MgSb2As2 (P41212) by DFT (r2SCAN) -> formation energy from the elements -0.2 eV atom⁻¹
LiAlO2 (P-3m1) by DFT (r2SCAN) -> formation energy from the elements -3.0 eV atom⁻¹; vs expt.: LiAlO2 (P41212): formation enthalpy = -1188 kJ/mol (298.15 K, isoperibol solution calorimetry)
Th3Ni2B2C3 (I4/mmm) by DFT (r2SCAN) -> formation energy from the elements -0.5 eV atom⁻¹
YbUO4 (R-3m) by r²SCAN+rVV10 -> formation energy from the elements -3.7 eV atom⁻¹
LiRhBi (P4/nmm) by r²SCAN+rVV10 -> formation energy from the elements -0.4 eV atom⁻¹
chalcopyrite CdGeAs2 by HSE06+D3 -> formation energy from the elements -0.1 eV atom⁻¹; vs expt.: formation enthalpy = -64.8 kJ/mol
HfNI (R-3m) by r²SCAN+D4 -> formation energy from the elements -1.6 eV atom⁻¹
Cs2Zn3S4 (Ibam) by DFT (PBEsol) -> formation energy from the elements -1.0 eV atom⁻¹
Ba3Si4 (Immm) by DFT (PBE) -> formation energy from the elements -0.4 eV atom⁻¹; vs expt.: Ba3Si4 (P42/mnm): formation enthalpy = -355 kJ/mol (give or take 0.032, by Knudsen effusion)
NiSi3As (P-3m1) by DFT (r2SCAN) -> formation energy from the elements -0.2 eV atom⁻¹
TbRu2P2 (I4/mmm) by DFT (r2SCAN) -> formation energy from the elements -1.1 eV atom⁻¹
CsAu2Sn2 (C2/m) by DFT (r2SCAN) -> formation energy from the elements -0.3 eV atom⁻¹
BaCdOS (P63mc) by DFT (r2SCAN) -> formation energy from the elements -1.9 eV atom⁻¹
WSeBr (F-43m) by HSE06+D3 -> formation energy from the elements -0.5 eV atom⁻¹
KIr2Ge2 (I4/mmm) by DFT (r2SCAN) -> formation energy from the elements -0.4 eV atom⁻¹
AcPd2P2 (I4/mmm) by DFT (r2SCAN) -> formation energy from the elements -1.0 eV atom⁻¹
Nb4VSn2Si (I4/mcm) by DFT (PBE) -> formation energy from the elements -0.3 eV atom⁻¹
TaO(AsO4) (P4/n) by r²SCAN+rVV10 -> formation energy from the elements -2.3 eV atom⁻¹
Gd2MgNi2 (P4/mbm) by DFT (r2SCAN) -> formation energy from the elements -0.3 eV atom⁻¹
AgPb3Se4 (I4/mcm) by r²SCAN+rVV10 -> formation energy from the elements -0.5 eV atom⁻¹
LaY3 (Pm-3m) by DFT (PBE) -> formation energy from the elements 0.0 eV atom⁻¹
MgZrSb2O8 (P2) by DFT (r2SCAN) -> formation energy from the elements -2.4 eV atom⁻¹
Au3Bi5Sb (P31m) by r²SCAN+rVV10 -> formation energy from the elements 0.0 eV atom⁻¹
TlPaO3 (Pm-3m) by DFT (r2SCAN) -> formation energy from the elements -2.9 eV atom⁻¹